Simulation summary

Al4N3F3 (space group C2, #5)
functional: PBEsol
bulk elastic modulus: 162 GPa

ordered Cd0.5Zn0.5O (space group R3m, #160)
functional: PBEsol
bulk elastic modulus: 118 GPa

ZnGeBr6 (space group R3, #146)
functional: PET-MAD-S 1.6+D3(BJ) (machine-learned potential)
bulk elastic modulus: 19 GPa

intermetallic IrCo2Ni (space group P3m1, #156)
functional: PET-OMat-S (machine-learned potential)
bulk elastic modulus: 218 GPa

Co (space group Fm-3m, #225)
functional: PET-OMat-S (machine-learned potential)
bulk elastic modulus: 169 GPa
experiment: bulk modulus = 182 GPa (300 K)

cubic GaAs
functional: LDA
bulk elastic modulus: 75 GPa
experiment: bulk modulus = 75.4 GPa (zincblende)

Al2Ga3BN6 (space group P3m1, #156)
functional: PBEsol
bulk elastic modulus: 213 GPa

calcium lead antimonide (Ca2Pb3Sb3) (space group P-4m2, #115)
functional: PET-OMat-S (machine-learned potential)
bulk elastic modulus: 40 GPa

scandium aluminum nitride (Sc2AlN3) (space group C2/c, #15)
functional: PET-OMat-S (machine-learned potential)
bulk elastic modulus: 208 GPa

lithium niobium sulfide (Li3NbS4) (space group P-43m, #215)
functional: PET-OMAD-S (machine-learned potential)
bulk elastic modulus: 11 GPa

TaNbAsP (space group Imm2)
functional: MACE-MPA-0 (machine-learned potential)
bulk elastic modulus: 201 GPa

ordered MgGe0.5Sn0.5N2 (space group Pc, #7)
functional: PET-MAD-S 1.6 (machine-learned potential)
bulk elastic modulus: 138 GPa